Computed values

Tl2O (space group R-3m); rev-vdW-DF2; energy cost of exfoliation per unit area (ΔE<sub>exf</sub>) 17.5 meV/Å²
half-Heusler NiTbSb; r2SCAN (remark: 4f moments left out); net magnetic moment μ 0.00 Bohr magnetons per atom
claudetite (As<sub>2</sub>O<sub>3</sub>); HSE06; computed direct band gap 5.23 eV [lab value: band gap 4.0 eV (monoclinic)]
TlAuSb (space group Pnma); r2SCAN; net magnetic moment μ 0.00 Bohr magnetons per atom
SiO<sub>2</sub> (space group I4/mcm); HSE06; computed band gap 6.85 eV [lab value: SiO2 (amorphous, fused silica): band gap 9.0 eV (298 K)]
AlFe<sub>8</sub>Mn<sub>3</sub>S<sub>16</sub> (space group P-4m2), double counting: fixed, kelvin: 600; PBEsol+DMFT at 600 K with a fixed double counting, paramagnetic; paramagnetic DMFT band gap 0.0 eV; max. long-lived local moment m<sub>z</sub> (DMFT, PM phase) 3.9 μB; largest instantaneous local magnetic moment along one axis from DMFT 4.08 μB
LiBH4 (space group I-42m); r2SCAN; net magnetic moment μ 0.00 Bohr magnetons per atom
SnO (space group Cmce); optB86b-vdW; computed band gap 1.33 eV [lab value: SnO (P4/nmm): band gap 0.7 eV (indirect, optical absorption)]
VF<sub>3</sub> (space group P6/mmm); r2SCAN; V/N 15.5 Å³/atom [lab value: VF3 (R-3c): volume 12.95 Å³/atom (diffraction)]
MnO (space group P-6m2); r2SCAN+U; formation energy -1.91 eV/atom [lab value: MnO (manganosite, Fm-3m): formation enthalpy -385.22 kJ/mol (298 K, calorimetry)]
Ag<sub>3</sub>S<sub>8</sub> (space group R-3); PBE; density ρ 4.11 g/cm^3; formation energy ΔE<sub>cp</sub> relative to the most competing phases 111 meV/atom; atomisation energy per atom 2.83 eV/atom; DOS at the Fermi level 0.73 per eV per atom
RuThP (space group P-6m2); r2SCAN+rVV10; density ρ 10.27 g/cm^3; atomisation energy per atom 6.62 eV/atom; DOS at the Fermi level 0.765 per eV per atom